Calculated properties

Task: estimate the LDA result for Sr2MgBi2 (Cmc21) (remark: doubtful: it includes the strain energy of another functional's geometry).
Answer: formation energy -0.90 eV per atom

Task: estimate the LDA result for Zr3Ni4Ge2Si2 (Immm) ((010) in-plane biaxial strain of +2%).
Answer: density of electronic states g(E) within roughly 0.4 eV on either side of the Fermi level 0.432 states/eV per atom

Q: What does PET-OMat-S (machine-learned potential) give for Ba2Co3Sb2O2 (I4/mmm) (remark: doubtful: it relaxed to a cell whose proportions differ from the given one's by over 8%)?
A: The cell volume per atom is 20.2 Å^3/atom.

Task: estimate the PBEsol result for SrSnS2 (R-3m).
Answer: formation energy -1.30 eV per atom

Task: estimate the r2SCAN result for CsCuTlBi (R3m).
Answer: cell volume per atom 35.1 Å^3/atom

Measurements on CaSc2O4 (Pnma) at ambient pressure find a volume of 12.20 Å³/atom (diffraction).
Task: estimate the r2SCAN result for CaSc2O4 (Pnma) (at 20 gigapascals).
Answer: cell volume per atom 10.6 Å^3/atom

Task: estimate the r2SCAN+rVV10 result for HfMn2Ni9 (P4/mmm) (-0.75% uniaxial strain along [100]).
Answer: density of electronic states g(E) within roughly 0.4 eV on either side of the Fermi level 0.592 states/eV per atom, DOS spin polarization near EF -25.35 % and highest spin moment of any atom 3.695 μ_B

Task: estimate the SevenNet-0 (machine-learned potential) result for TiVPt14 (Imm2).
Answer: formation energy -0.34 eV per atom

Task: estimate the r2SCAN result for GaAl3SbAs3 (P3m1).
Answer: θD from elastic constants 352.4 K

Task: estimate the PBEsol result for BeCu3Te4 (P-43m).
Answer: formation energy -0.06 eV per atom

Task: estimate the r2SCAN result for RbLiHgSe2 (I-4m2).
Answer: me* 0.17 m_0

Q: What does BEEF-vdW give for SiGeSb2Se6 (R-3) (R-3-ordered, unlike-pair fraction 0%)?
A: The ΔE vs. R3 order is 1.420 meV/atom.

As measured, MgInBr3 (Pnma) has a = 9.44, b = 3.954, c = 15.374 Å (diffraction, on the paper's own axes).
Task: estimate the r2SCAN result for MgInBr3 (Pnma).
Answer: a-axis length 9.604 angstrom, unit-cell parameter b 3.949 angstrom, length of lattice vector c 15.47 angstrom, ρ_calc 4.288 g/cm3 and average nearest-neighbour interatomic distance 2.747 angstrom

Task: estimate the EAM (force field) result for PtNi15 (P-6m2) (remark: without LO-TO splitting).
Answer: top zone-centre optical mode 312 cm⁻¹

Task: estimate the HSE06 result for Fe2Au5Si (Pbam) (remark: not the ground state).
Answer: cell volume per atom 16.4 Å^3/atom

Q: What does rev-vdW-DF2 give for gray As (at 2 gigapascals)?
A: The density of electronic states g(E) within roughly 0.2 eV on either side of the Fermi level is 0.059 states/eV per atom.

Task: estimate the PBEsol result for La2Ru2CPb2 (C2/m) (at 2 gigapascals).
Answer: cell volume per atom 21.7 Å^3/atom

Task: estimate the PET-OMat-S (machine-learned potential) result for Mo2WGe2 (P4/mbm).
Answer: lowest optical phonon frequency at Γ (imaginary shown as negative) -78.93 cm⁻¹

Q: What does PBEsol give for ordered W0.75Mo0.25O3 (Cm) (remark: doubtful)?
A: The hole conductivity effective mass (directional harmonic mean) is 1.709 m_0.

Q: What does HSEsol give for ZnSnS (P3m1) (in the HgSnS lattice)?
A: The calculated electronic band gap is 0.00 eV.

Task: estimate the LDA result for GaAl5As6 (Pmm2) ((001) in-plane biaxial strain of +1.2%).
Answer: total energy per atom referenced to zero strain 2.197 meV/atom and mean in-plane stress σ∥ (positive = tensile) 1.308 GPa

Q: What does PBEsol give for VInSbF6 (P3) (parallel (FM) spin order)?
A: The magnetic moment is 0.33 μB/atom.

Q: What does MS-B86bl give for MoCo5Si4 (P4/mmm) (remark: doubtful)?
A: The cell volume per atom is 11.0 Å^3/atom.

Q: What does PET-MAD-S 1.6+D3(BJ) (machine-learned potential) give for InGa4P4Sb (Imm2)?
A: The formation energy is -0.38 eV per atom.

Q: What does HISS give for Zr2TiCo2Si3 (Cmc21) ((001) in-plane biaxial strain of +2%)?
A: The cell volume per atom is 14.9 Å^3/atom.

Task: estimate the MACE-MPA-0 (machine-learned potential) result for HfVO4 (I41md) (uniaxial strain ∥ [100]: +0.5%).
Answer: total energy per atom referenced to zero strain 0.296 meV/atom and longitudinal stress in uniaxial tension (+) or compression (−) 1.627 GPa

Q: What does PBEsol give for MgHg2Be2Te5 (Imm2)?
A: The formation energy is -0.30 eV per atom.

Task: estimate the PET-MAD-S 1.6 (machine-learned potential) result for LuZr4In (Cmmm).
Answer: G_VRH 24.37 GPa, E_Hill 65.59 GPa, isotropic Poisson ratio (VRH) 0.346, longitudinal sound velocity vl (polycrystalline) 3.680 km/s, polycrystalline transverse sound velocity 1.787 km/s and θD from elastic constants 208.0 K

Q: What does HSE06 give for Be2Ge2PSbAs2 (C2)?
A: The calculated electronic band gap is 1.00 eV.

Task: estimate the MACE-MPA-0 (machine-learned potential) result for Sr2GeO2S2 (C2/m).
Answer: G_VRH 30.21 GPa, E_Hill 78.15 GPa, isotropic Poisson ratio (VRH) 0.294, longitudinal sound velocity vl (polycrystalline) 4.874 km/s, polycrystalline transverse sound velocity 2.634 km/s and θD from elastic constants 329.5 K

Q: What does TM give for RePd5 (Cmmm)?
A: The density of electronic states g(E) within roughly 0.2 eV on either side of the Fermi level is 0.937 states/eV per atom.

Task: estimate the PBEsol result for Li2AgCl (Cmcm).
Answer: lowest optical phonon frequency at Γ (imaginary shown as negative) -26.67 cm⁻¹